DFT results

Crystal, Space group, System, Functional, Remark, Specific surface energy [J/m^2], lab value
Cd2HgS2Se (11-20), P3m1, 8.5 Å thick film, PBE, -, 0.23, -
zinc-blende indium mononitride (1 1 0), -, 10.6 Å thick film, r2SCAN, -, 1.53, -
chalcopyrite silver selenogallate (1 1 0), -, 4.2 Å thick film, vdW-DF-C09, -, 0.43, -
NaInF4 (11-20), R-3m, 3.9 Å thick film, LDA, doubtful: it includes the strain energy of another functional's geometry, 0.34, -
PtNi3Al4 (1 0 0), Cmmm, 8.7 Å thick film, PBEsol, -, 2.36, -
rock-salt HfC, Fm-3m, "(001) surface, 11.5 Å film", LDA, doubtful: it includes the strain energy of another functional's geometry, 2.13, "HfC (phase not stated): mean surface energy = 1.825 J/m² (1773 K, multiphase equilibrium)"
InGa2Al2P5 (11-20), R3m, 7.8 Å thick film, vdW-DF2, doubtful: it includes the strain energy of another functional's geometry, 0.78, -
tetragonal SrTiO3, I4/mcm, "(100) surface, 5.5 Å film", SevenNet-l3i5 (machine-learned potential), -, 0.77, -
YAlSi (1 0 0), Cmcm, 4.0 Å thick film, PBE, doubtful: it includes the strain energy of another functional's geometry, 1.25, -
fcc metallic silver (0 0 1), -, 8.0 Å thick film, PET-OMAD-S (machine-learned potential), -, 1.15, Ag (Fm-3m): mean surface energy = 1.14 J/m² (crystal-vapour)
platinum (0 0 1), Fm-3m, 7.9 Å thick film, PET-OMAD-S (machine-learned potential), -, 2.06, Pt (Fm-3m): mean surface energy = 2.49 J/m² (by extrapolating the liquid's surface tension to 0 K)
PtPdGe2 (0 1 0), Pmc2_1, 6.1 Å thick film, PBEsol, -, 1.81, -
TiNiSi4 (11-20), R-3m, 3.7 Å thick film, PET-OMat-S (machine-learned potential), -, 1.42, -
AlBN2 (11-20), P3m1, 5.7 Å thick film, TPSS, doubtful: it includes the strain energy of another functional's geometry, 0.69, -
NbTa (1 0 0), Cmmm, 8.2 Å thick film, PBE, doubtful: it includes the strain energy of another functional's geometry, 2.40, -
wurtzite gallium(III) antimonide (10-10), -, 7.6 Å thick film, MACE-MPA-0+D3(BJ) (machine-learned potential), -, 0.58, -
ZrTiSi4 (1 1 0), F222, 6.4 Å thick film, PBEsol, -, 2.24, -
Cd2SSe, P4/nmm, "(100) surface, 6.0 Å film", LDA, doubtful: it includes the strain energy of another functional's geometry, 0.85, -
Pd2GeSi (1 0 0), P2_1, 9.9 Å thick film, PBE, doubtful: it includes the strain energy of another functional's geometry, 0.63, -
corundum-type lutetium sesquisulfide (0001), -, 12.0 Å thick film, r2SCAN, -, 0.37, -
zinc-blende indium monophosphide (1 1 0), F-43m, 10.5 Å thick film, LAK, doubtful: it includes the strain energy of another functional's geometry, 0.75, "surface energy = 0.86 J/m² (single crystal, (110) face, indentation bend fracture)"
Ru3Rh (0 0 1), Cmcm, 4.3 Å thick film, PBE, -, 2.42, -
TaW (1 1 0), Cmme, 6.6 Å thick film, r2SCAN, -, 3.47, -
PbCdTe2 (11-20), R-3m, 8.8 Å thick film, MACE-MPA-0 (machine-learned potential), -, 0.10, -
NbCo2Al (1 1 0), P4/mmm, 7.9 Å thick film, PBE, -, 2.31, -
Nb2CN (0 0 1), Pmmn, 18.8 Å thick film, r2SCAN, doubtful: it includes the strain energy of another functional's geometry, 1.92, -
B20 ruthenium monosilicide (0 0 1), -, 7.0 Å thick film, RPBE, doubtful: it includes the strain energy of another functional's geometry, 1.91, -
TiPtSi (0 1 0), Pnma, 3.8 Å thick film, r²SCAN+SOC, doubtful: it includes the strain energy of another functional's geometry, 2.25, -
Sc2InY2N5 (0 1 0), Immm, 4.7 Å thick film, LDA, doubtful: it includes the strain energy of another functional's geometry, 1.23, -
baddeleyite-type TaNO (0 1 0), -, 10.1 Å thick film, r2SCAN, doubtful: it includes the strain energy of another functional's geometry, 3.33, -
GaAlN2 (11-20), P3m1, 4.8 Å thick film, PET-OMAD-S (machine-learned potential), -, 2.15, -
Zn2SSe (11-20), R3m, 5.9 Å thick film, PBE, -, 0.38, -